First-principles data

compound; space group; system; observed; theory; remark; result
Sc3Ni2Zn9; Immm; -; -; r2SCAN meta-GGA; -; "line resistivity at 8 nm linewidth and 300 K (square cross-section, r2SCAN with any spin-orbit coupling correction) 40.9 uOhm cm; Drude relaxation time at 300 K (r2SCAN, with any spin-orbit correction) 7.6 fs; phonon contribution to the resistivity at 77 K from Ziman's formula with the r2SCAN functional and any spin-orbit coupling (SOC) correction 6.63 uOhm cm; r²SCAN intraband plasma frequency with spin-orbit coupling correction, if any 4.14 eV; (1/ρ)(dρ/dT) of the phonon-limited resistivity at 300 K in r2SCAN with any SOC correction 0.355 % per K; resistivity along the most resistive direction divided by that along the least resistive (r²SCAN, any spin-orbit correction included) 1.38"
yttrium pyrogermanate; P43212, #96; -; volume = 13.01 Å³/atom (295 K, diffraction); r2SCAN0; -; average volume per atom 12.9 Å³/atom
LaAu2; P6/mmm, #191; no spin; -; r2SCAN meta-GGA; -; "modulus of rigidity (G) 16.1 GPa; Young's modulus (Y) 45.5 GPa"
SrAu3In3; Pmmn, #59; -; -; r2SCAN meta-GGA; -; average volume per atom 23.4 Å³/atom
Ti2ZnN; Cmcm; -; -; r2SCAN meta-GGA; -; "width of the spectral range with hyperbolic behavior 0.00 eV; chroma C* 3; lightness index L* 78; red–green coordinate a* -2; CIE b* 3; minimum plasma frequency over polarization directions 2.47 eV"
ilmenite-type sodium manganese trichloride; -; temperature: 300; -; HSE06 hybrid DFT; -; "four-phonon scattering fraction for heat-carrying phonons at 300 K (BTE, HSE06) 13.0 %; phonon MFP at 50% of cumulative κL at 300 K from the HSE06 Boltzmann transport equation 8.9 nm"
Al3Se4; P-43m; -; -; r2SCAN+rVV10; -; heat of formation -0.77 eV/atom
ZnAlAsS; R3m; bands: hse06, direction: fastest, kelvin: 300, field: 100, length: 50; -; ensemble Monte Carlo (on r2SCAN's valleys corrected by HSE06); -; "average electron velocity over the first 50 nm at 100 kV/cm 2.35 10⁷ cm/s; Monte Carlo electron mobility along the field 680 cm² V⁻¹ s⁻¹"
Y2AlTe; Cmcm, #63; -; -; derived from first-order quasi-harmonic phonons in HSE06 (with r2SCAN's k-mesh correction); -; adiabatic-to-isothermal elastic relaxation strength at 300 K with the HSE06 hybrid functional 14.02 parts per thousand
GdBi3O4Cl4; P4mm; temperature: 300; -; Boltzmann equation in r2SCAN+U+rVV10; without scattering by spins; "r2SCAN+U BTE lattice thermal conductivity κ_lat at 300 K, averaged over x, y and z 3.31 W/(m K); lattice thermal conductivity along the least conductive direction at 300 K (dispersion-corrected r2SCAN+U) 0.91 W/(m K); lattice thermal conductivity anisotropy κ_max/κ_min at 300 K (r2SCAN+U, BTE) 4.97"
ZnBeO2; Pna21, #33; temperature: 300; -; r2SCAN meta-GGA; -; c-axis phonon thermal conductivity κph at T = 300 K (Boltzmann transport equation, r²SCAN meta-GGA) 24.02 W/(m K)
La2TcFeSi2(001) slab; P-4m2, #115; -; -; r2SCAN meta-GGA; -; surface energy 0.45 J/m²
Rh2Au(01-11) slab; P-3m1, #164; -; -; r2SCAN meta-GGA; -; work function 5.25 eV
NaSn2As2; R-3m; -; -; optB86b-vdW; -; "density 5.25 g/cm^3; decomposition energy ΔEd (compound minus competing phases) -25 meV atom⁻¹; DOS at EF 0.34 per eV per atom"
ordered Ge0.125Si0.875O2; Immm, #71; -; -; r2SCAN's bands fitted to HSE06's (with spin-orbit coupling); -; HSE06 band gap of the underlying bands, including spin–orbit coupling 6.73 eV
V3GaN; Cmcm; -; -; DFT (PBEsol); -; calculated bandgap energy 0.00 eV
ZrSnSe4; P2/m, #10; temperature: 300; -; r2SCAN+rVV10; -; "four-phonon scattering fraction for heat-carrying modes at 300 K from the Boltzmann transport equation with r2SCAN 17.0 %; κ-weighted median phonon MFP (r2SCAN, BTE, 300 K) 29.1 nm"
YPdAu2; P4/mmm; (211) surface; -; r2SCAN meta-GGA; -; work function 3.90 eV
Mg5ZnO6; C2/m, #12; -; -; HSE06 hybrid DFT; -; calculated bandgap energy 5.50 eV
fingerite (Cu11V6O26); -; -; -; r2SCAN+U; without scattering by spins; "r2SCAN+U phonon thermal conductivity in the a direction at 300 K from Boltzmann transport theory 1.94 W/(m K); r2SCAN+U phonon thermal conductivity in the b direction at 300 K from the Boltzmann transport equation 1.58 W/(m K); phonon thermal conductivity in the c direction at 300 K from the BTE with r2SCAN+U force constants 2.39 W/(m K); maximum directional κL at 300 K from the r2SCAN+U phonon Boltzmann transport equation 2.44 W/(m K); average κL at 300 K without isotope scattering (r2SCAN+U, phonon BTE) 1.94 W/(m K)"
L12 Cu3Al; -; -; Cu3Al (bcc, Im-3m): Young's modulus = 81.4 GPa (polycrystal, 873 K); r2SCAN meta-GGA; -; "modulus of rigidity (G) 49 GPa; Young's modulus (Y) 132 GPa"
ordered CuGaSe1.5S0.5; C2, #5; -; -; derived from AMSET without the carriers' screening of phonons (r2SCAN's bands fitted to HSE06's, with spin-orbit coupling), and from the phonons' Boltzmann equation (r2SCAN+rVV10); -; maximum p-type thermoelectric figure of merit at 600 K (κL scaled from 300 K) 0.311
DyMg3; Fm-3m, #225; -; -; r2SCAN+rVV10; 4f moments left out; net spin moment 0.00 μ_B/atom
SrLa4Si3O13; P63, #173; -; -; HSE06 hybrid DFT; -; calculated bandgap energy 6.47 eV
Sc5MgIn3; P63/mcm, #193; -; -; DFT (PBEsol); -; K0 70 GPa
Sc2IrO6; P321, #150; -; -; r2SCAN meta-GGA; -; K0 172 GPa
ordered Ba0.8Sr0.2O; R-3m, #166; -; -; the Bethe-Salpeter equation for an X-ray absorption spectrum (on r2SCAN's bands); at one of O's 3 sites; σ_abs at the first O K-edge XAS peak (BSE) 1.84 Mb
Ba5NbN5; Pbcm, #57; -; -; r2SCAN meta-GGA; -; heat of formation -0.99 eV/atom
Pd2ZrIn; Fm-3m; -; -; r2SCAN meta-GGA; -; "density 9.76 g/cm^3; decomposition energy ΔEd (compound minus competing phases) -28 meV atom⁻¹; crystal binding energy relative to isolated atoms 4.82 eV/atom; DOS at EF 0.65 per eV per atom"
MgNi3Si2; P63/mmc, #194; -; -; r2SCAN meta-GGA; -; average volume per atom 12.2 Å³/atom
TiMoN2; P63/mmc; (10-10) surface; -; r2SCAN meta-GGA; -; surface energy 1.28 J/m²
Mn3Sn; Fm-3m, #225; double counting: fixed, bands: r2scan, kelvin: 600, wavelength: 5000; Mn3Sn (P63/mmc): band gap = 0 eV (a metal, no gap); r2SCAN+DMFT at 600 K with a fixed double counting; -; "energy gap of the paramagnetic phase in the DMFT optical-response calculation 0.0 eV; reflectance at a wavelength of 5000 nm from dynamical mean-field theory 79 %; DMFT absorption coefficient at 5000 nm 21.7 per μm; DMFT optical conductivity integrated up to 0.5 eV, normalized to the band-structure value 77 %; flat-surface solar absorptivity calculated by DMFT 46.3 %; T_vis of a 10 nm metal film from DMFT 27 %"